Compound & Symmetry & lab value & Functional & Remark & Result \\
\hline
TaCsAs$_2$ & I$\bar{4}$2d, no. 122 & - & rSCAN & - & calculated band gap 0.23 eV \\
2H-AlCuO$_2$ & P6$_3$/mmc, no. 194 & AlCuO2 (delafossite, R-3m): highest zone-centre phonon = 767 cm⁻¹ (powder, Raman spectroscopy) & PBEsol & without LO-TO splitting & highest Γ-point phonon frequency 837 cm-1 \\